Simulation summary

Crystal & Symmetry & Case & experiment & Theory & Theoretical band gap [eV] \\
\hline
Ba₃Fe₃Si₂TaO₁₄ & P321 & uud spin arrangement & - & LC-ωPBE & 9.53 \\
Ag₃POS₃ & Cm & lattice fixed to that of Ag₃POSe₃ & - & hybrid DFT (HSE06) & 2.19 \\
yttrium tantalum oxide (YTa₇O₁₉) & P6̄c2 & (0001) biaxial strain, ε = +1.5% & - & DFT (r2SCAN) & 3.73 \\
N & Cmcm & pressure: 3 GPa & N2 (Pa-3): optical gap 8.5 eV (film, 6 K, VUV absorption) & QSGW & 13.53 \\
palladium tin fluoride (PdSnF₆) & R3̄m & - & - & hybrid DFT (HSE06) & 2.68 \\
intermetallic Hf₈V & I4/mmm & lattice fixed to that of Nb₈V & - & DFT (r2SCAN) & 0.00 \\
Pb₃CdSe₂Te₂ & R3̄m & +1.5% equibiaxial strain in (112̄0), other strain components zero & - & DFT (LDA) & 0.61 \\
MoAu4 & C2/m & +2% biaxial strain in the (010) plane, other dimensions held & - & DFT (PBEsol) & 0.00 \\